We ran r2SCAN+rVV10 on Cs2Cu2S4Zr in C222, #21 and found that its Cs 5p orbital occupancy per atom is 6.0, its occupied Cs 5p band center relative to the valence band maximum is -8.49 eV, its Cu 3d orbital occupancy per atom is 9.7, its occupied Cu 3d band center relative to the valence band maximum is -1.53 eV, its Zr 4d orbital occupancy per atom is 3.0 and its S 3p orbital occupancy per atom is 4.9.

We ran r2SCAN meta-GGA on CuZn2 in Cmcm, #63 and found that its plasma frequency ωp is 8.98 eV, its root-mean-square Fermi velocity is 13.1 ×10⁵ m/s, its bulk resistivity × electron mean free path is 8.12 ×10⁻¹⁶ Ω m², its plasma frequency along the direction where it is lowest is 8.75 eV, its maximum Drude plasma frequency is 9.14 eV and its ρλ product along the best axis is 7.79 ×10⁻¹⁶ Ω m².

When CaCd2Rb2S4 in C2/m, #12 is calculated with HSE06 hybrid DFT, the theoretical min. direct gap is 2.83 eV and the theoretical band gap with SOC is 2.82 eV.

When BaCoGaMg2 in P4/mmm, #123 is calculated with r2SCAN meta-GGA, the magnetic moment is 0.00 μ_B/atom.

When LaNpO6Sr2 in P21/c, #14 is calculated with r2SCAN+U, the La 5d orbital occupancy per atom is 1.2, the occupied La 5d band center relative to the valence band maximum is -3.41 eV, the La 4f orbital occupancy per atom is 0.3, the occupied La 4f band center relative to the valence band maximum is -2.44 eV, the Np 6d orbital occupancy per atom is 1.6 and the occupied Np 6d band center relative to the valence band maximum is -3.85 eV.

We ran r2SCAN meta-GGA on Ga5Sc5Zn2 in Immm, #71 and found that its CIELAB lightness L* is 78, its CIE a* is 2, its b* (CIELAB color) is 1 and its CIELAB chroma is 2.

We ran r2SCAN meta-GGA on CaO9P3Tl in P-6c2, #188 and found that its electron DOS mass mde is 0.94 m_0, its conduction-band effective DOS at 300 K is 2.3e+19 cm^-3, its energy of the next conduction band above the lowest one is 0.97 eV, its hole effective mass is 1.7 m_0, its density of states effective mass of holes is 2.5 m_0 and its effective valence band density of states (300 K) is 1e+20 cm^-3.

In the lab, Mn2Si2U (I4/mmm) shows a volume of 15.75 Å³/atom (diffraction). We ran r2SCAN meta-GGA on Mn2Si2U in I4/mmm, #139 and found that its average volume per atom is 16.6 A^3/atom.